monoclinic Na2LiSc3N3Cl3 [Cm] by PET-MAD-S 1.6 (machine-learned potential) => S-wave velocity of the polycrystalline material 3.859 km s⁻¹, Debye characteristic temperature from elastic data 509.9 K
orthorhombic VW2(001) surface [Fmmm], d_slab = 13.0 Å by DFT-PBEsol => surface formation energy 3.3 J/m^2
trigonal HfZr2S6 [P-3m1] by r²SCAN+D3(BJ) => theoretical largest Eg near the Fermi energy 1.181 eV, theoretical ε(lowest unoccupied) − ε(highest occupied) 1.181 eV
trigonal ordered Hf0.5Zr0.375Ti0.125S2 [P-3m1] by PBE+D3(BJ) => conduction-band effective mass 0.59 m_e
SiGe [Pm] by DFT-PBE => a-axis length 6.866 Å, b-axis lattice constant 3.972 Å, lattice constant c 6.866 Å
tetragonal Fe2As [P4/nmm] by PET-OMat-S (machine-learned potential) => V/N 13 Å³/atom; vs experiment: volume = 13.10 Å³/atom (diffraction)
zinc-blende CdTe [F-43m], (110) surface, 9.2 Å film by HSE06@PBE => CBM depth below vacuum 3.5 eV; vs experiment: CdTe (F-43m): electron affinity = 4.28 eV
monoclinic ordered Ga0.8Al0.2P0.4As0.6 [Cm] by DFT (LDA) => a-axis length 6.779 Å, b-axis lattice constant 3.916 Å, lattice constant c 16.12 Å